{"compound": "trigonal Nb4CSb2P", "space_group": "#164", "method": "DFT (r2SCAN)", "energy of formation [eV per atom]": -0.51}
{"compound": "ScAu5", "space_group": "F-43m", "method": "DFT (r2SCAN)", "lowest optical phonon at the zone centre (negative if imaginary) [cm⁻¹]": -40.70}
{"compound": "SnPb2S2I2", "space_group": "C2/m", "method": "DFT (r2SCAN)", "density [g/cm³]": 5.818, "mean distance to the nearest neighbour [Å]": 2.896, "lattice constant a [Å]": 13.69, "lattice constant b [Å]": 4.252, "lattice constant c [Å]": 8.483, "β of the conventional cell [°]": 100.3}
{"compound": "orthorhombic Sb2O2S", "space_group": "#58", "method": "OFR2", "energy of formation [eV per atom]": -0.93}
{"compound": "rhombohedral Mg3HgSe2Te2", "space_group": "#160", "method": "DFT (PBEsol)", "energy of formation [eV per atom]": -0.82}
{"compound": "Ta2NbWC3", "space_group": "R3m", "method": "DFT (PBEsol)", "energy of formation [eV per atom]": -0.48}
{"compound": "tetragonal Y4AgZn", "space_group": "#123", "method": "DFT (PBEsol)", "energy of formation [eV per atom]": -0.20}
{"compound": "Sr4HfGe3O12", "space_group": "P-1", "system": "on the lattice of Ca4HfGe3O12", "method": "HLE17", "calculated band gap [eV]": 3.13}
{"compound": "orthorhombic Hf4CN", "space_group": "#65", "method": "hybrid DFT (HSE06)", "calculated band gap [eV]": 0.00}
{"compound": "hexagonal MgScGa", "space_group": "#194", "method": "DFT-LDA", "remark": "doubtful: it includes the strain energy of another functional's geometry", "energy of formation [eV per atom]": -0.48}
{"compound": "orthorhombic strontium carbonate", "space_group": "#40", "method": "SevenNet-l3i5 (machine-learned potential)", "volume [Å³ per atom]": 14.9, "measured": "SrCO3 (Pnma): volume 12.95 Å³/atom (diffraction)"}
{"compound": "hexagonal Zr4SnC2Se", "space_group": "#187", "method": "vdW-DF", "energy of formation [eV per atom]": -1.05}
{"compound": "monoclinic Fr2Na3Br5", "space_group": "#12", "method": "PET-MAD-S 1.6 (machine-learned potential)", "volume [Å³ per atom]": 36.2}
{"compound": "orthorhombic Ti2VAu", "space_group": "#40", "method": "vdW-DF-cx", "remark": "doubtful: it includes the strain energy of another functional's geometry", "energy of formation [eV per atom]": -0.31}
{"compound": "monoclinic SnZn3Se2STe", "space_group": "#8", "method": "PBEsol+D3", "remark": "doubtful: it includes the strain energy of another functional's geometry", "energy of formation [eV per atom]": -0.44}
{"compound": "orthorhombic Al3PAs2", "space_group": "#44", "method": "GFN1-xTB (tight binding)", "lowest optical phonon at the zone centre (negative if imaginary) [cm⁻¹]": 67.68}
{"compound": "Zr2RuSi2", "space_group": "Immm", "system": "-1% uniaxial strain along [001]", "method": "DFT (r2SCAN)", "density of states within about 0.2 eV of the Fermi level [states/eV per atom]": 0.519, "energy relative to the unstrained cell [meV/atom]": 1.507, "uniaxial stress, positive in tension [GPa]": -2.922}
{"compound": "tetragonal Pd4Cu", "space_group": "#139", "method": "DFT (r2SCAN)", "lowest optical phonon at the zone centre (negative if imaginary) [cm⁻¹]": 84.16}
{"compound": "CrB-type YGe", "system": "biaxially strained by +1.6% in the (001) plane", "method": "DFT (r2SCAN)", "longest distance from Ge to its first shell of neighbours [Å]": 3.261, "strain normal to the (001) plane [%]": -0.951}
{"compound": "B2 PtAl", "method": "DFT-LDA", "density of states within about 0.2 eV of the Fermi level [states/eV per atom]": 0.334, "mean Fermi velocity [10⁵ m/s]": 9.409}
{"compound": "orthorhombic SrCaAg2Ni2Si4", "space_group": "#21", "method": "DFT (r2SCAN)", "lowest optical phonon at the zone centre (negative if imaginary) [cm⁻¹]": 71.61}
{"compound": "trigonal InAl3SbAs3", "space_group": "#156", "system": "biaxially strained by -1.5% in the (10-10) plane", "method": "DFT-LDA", "energy relative to the unstrained cell [meV/atom]": 4.863, "mean in-plane stress, positive in tension [GPa]": -2.021}
{"compound": "tetragonal Ga2Se2Te", "space_group": "#109", "system": "+0.5% [001] uniaxial strain", "method": "hybrid DFT (HSE06)", "calculated band gap [eV]": 2.65}
{"compound": "half-Heusler HfIrAs", "space_group": "#216", "method": "hybrid DFT (HSE06)", "calculated smallest direct gap [eV]": 0.256}